Computed values

cubic VPt3 in Pm-3m, #221 by r2SCAN meta-GGA → magnetic moment 0.3 μB per atom [experiment: saturation moment per atom 0.025 μB (4.2 K, high-field magnetization to 150 kOe)]